TiPtS<sub>2</sub>Se<sub>2</sub> (space group P-3m1) by HSE06+D3(BJ) => elastic constant C44 33.57 GPa, Poisson's ratio (Hill average) 0.202
A15 tantalum metal by HSE06 => calculated band gap 0.00 eV; vs experiment: Ta (Im-3m): band gap = 0 eV (a metal, no gap)
In<sub>4</sub>SiGeS<sub>2</sub>Te<sub>4</sub> (space group Amm2) by HSE06 => density of states within about 0.4 eV of the Fermi level 0.342 states/eV per atom
SeS2 (space group P1) by SevenNet-l3i5+D3(BJ) (machine-learned potential) => volume 26.5 Å³/atom
In<sub>2</sub>Ga<sub>2</sub>SbAs<sub>3</sub> (space group P4mm) by PET-OMAD-S (machine-learned potential) => volume 22.0 Å³/atom
Sr2Hf3S8 (space group C2/m) by MACE-MPA-0 (machine-learned potential) => formation energy -1.76 eV/atom
zircon-type scandium orthovanadate (space group I4<sub>1</sub>/amd) by r2SCAN => bulk modulus 164 GPa; vs experiment: bulk modulus = 178 GPa (zircon, 300 K, high-pressure powder XRD)
CaPd<sub>2</sub>AsP<sub>3</sub> (space group Imm2), (001) in-plane biaxial strain of +2.4% by r2SCAN => energy relative to the unstrained cell 13.12 meV/atom, mean in-plane stress, positive in tension 4.186 GPa